ordered GaP0.5Sb0.5 (R3m) by DFT (LDA) -> calculated bandgap energy 0.00 eV
ordered MoSe1.5Te0.5 (P3m1), +2.4% (0001) biaxial strain, out-of-plane dimension fixed by PBE+D3(BJ) -> average electron effective mass 0.69 m₀
TaMo2 (Fmmm) by DFT (LDA) -> electronic density of states near the Fermi level (within about 0.2 eV) 0.535 states/eV per atom, mean Fermi speed 7.359 10⁵ m/s
rock-salt gadolinium phosphide by DFT-PBEsol -> V/N 22.6 Å^3/atom
quartz (silica) (P3121), +2% isotropic strain within the (0001) plane by BKS (force field) -> V/N 13.2 Å^3/atom; vs experiment: unstrained SiO2 (P3221): volume = 12.54 Å³/atom (diffraction)
CaMg2Bi2 (P-3m1) by PBEsol+D3(BJ)-ATM -> Debye temperature ΘD from the average sound velocity 227.2 K
V2GeO4F2 (Pnma) by DFT-r2SCAN -> E_f -2.57 eV/atom
NbP (niobium phosphide) (P63/mmc) by DFT (LDA) -> crystallographic density Dx 6.708 g cm⁻³, ⟨dNN⟩ 2.513 Å, length of lattice vector a 3.261 Å, lattice parameter c 6.659 Å, ⟨d⟩ from the Nb site to its 6 NNs 2.513 Å; vs experiment: NbP (tetragonal, I41md): density = 6.5 g/cm³ (298 K)
Ti2NiAl3 (P63/mmc) by DFT-PBE -> magnetization M 0.00 μB/atom
δ-tungsten mononitride (P-6m2) by DFT-PBEsol -> Debye temperature ΘD from the average sound velocity 514.7 K
NbOBrI, 2D form, both in-plane lattice constants changed by -0.75% by DFT-PBEsol -> ⟨dNN⟩ 2.311 Å, distance between the outermost atomic planes 4.189 Å, shortest bond length from I to its first coordination sphere 2.856 Å, longest I–neighbour distance in the first coordination sphere 2.856 Å
MoCoSiGe (Pmm2), on the lattice of MoRuSiGe by DFT-PBE -> ⟨dNN⟩ 2.560 Å, ⟨d⟩ from the Co site to its 14 NNs 2.792 Å
In3NPAs (Imm2), sheared by +4.5% between the [010] and [001] axes by DFT-PBEsol -> E_strain 5.454 meV/atom, shear stress 1.728 GPa
CdSnSeTe (Pmm2), keeping the CdZnSeTe lattice by PET-OMat-S (machine-learned potential) (remark: without LO-TO splitting) -> top zone-centre optical mode 223 1/cm
SnGeSiO6 (P2) by DFT-PBEsol (remark: doubtful: it includes the strain energy of another functional's geometry) -> E_f -1.90 eV/atom
BaPbZr2O6 (Amm2), +2.4% isotropic strain within the (001) plane by DFT-PBEsol -> E_strain 14.85 meV/atom, average in-plane stress (tensile positive) 6.779 GPa
Zn2Ga2S5 (P-3m1) by PBE+D3(BJ) -> E_f -0.64 eV/atom
PbFe2TiO6 (R3) by DFT-PBE -> V/N 11.7 Å^3/atom
Sb2RuAlO6 (C2/m), pressurized to 12 GPa by RPBE -> magnetization M 0.06 μB/atom
InGa5P3As3 (Pm) by MACE-MPA-0 (machine-learned potential) -> bulk elastic modulus 71 GPa
NaScHf2O6 (Amm2) by DFT-r2SCAN -> orientationally averaged effective hole mass (harmonic average) 1.742 m₀
MgZrH6 (R-3m), keeping the CdZrH6 lattice by DFT-PBEsol (remark: doubtful) -> electronic density of states near the Fermi level (within about 0.2 eV) 0.049 states/eV per atom
Ba2ScNbO6 (Pmm2), +2.4% isotropic strain within the (010) plane by rev-vdW-DF2 -> orientationally averaged effective hole mass (harmonic average) 1.821 m₀
Au7Ag (Pmmm), uniaxial strain ε = +1.5% along [001] by DFT-PBEsol -> DOS at the Fermi level 0.310 states/eV per atom
TlInV4O9 (C2/m) by PBE+U -> largest on-site spin moment 1.100 μB
Y2O3 (yttrium oxide) (R-3c) by DFT-PBE -> length of lattice vector a 5.804 Å, lattice parameter c 15.19 Å, crystallographic density Dx 5.078 g cm⁻³, ⟨dNN⟩ 2.244 Å, shortest bond length from O to its first coordination sphere 2.244 Å, longest O–neighbour distance in the first coordination sphere 2.365 Å; vs experiment: Y2O3 (bcc, Ia-3): density = 5.03 g/cm³
Al2S3 (aluminum sulfide) (R-3c), -3% isotropic strain within the (0001) plane by DFT-PBE -> strain component in the direction normal to (0001) 1.778 %
EuCo4C4 (P42/nmc) by PBE+U -> largest on-site spin moment 6.620 μB
C14 TiMn2, +1% isotropic strain within the (0001) plane by SevenNet-0 (machine-learned potential) -> V/N 12.8 Å^3/atom; vs experiment: unstrained TiMn2 (P63/mmc): volume = 13.38 Å³/atom (diffraction)
CuBr (copper(I) bromide) (Fm-3m) by DFT-r2SCAN -> orientationally averaged effective hole mass (harmonic average) 0.700 m₀, Hill shear modulus 14.26 GPa, Hill-averaged Young's modulus 39.62 GPa, elastic modulus C11 75.78 GPa, elastic modulus C12 51.28 GPa; vs experiment: CuBr (F-43m): hole mass = 1.4 m_e (weighted average)
Mg2Pt (P6222), +2% isotropic strain within the (10-10) plane by DFT-r2SCAN -> electronic density of states near the Fermi level (within about 0.4 eV) 0.342 states/eV per atom, E_strain 7.114 meV/atom, average in-plane stress (tensile positive) 3.012 GPa
RuNbO4 (Cmmm), +1.2% uniaxial strain along [010] by DFT-PBEsol -> longest Ru–neighbour distance in the first coordination sphere 2.028 Å, mean strain normal to the load axis -0.191 %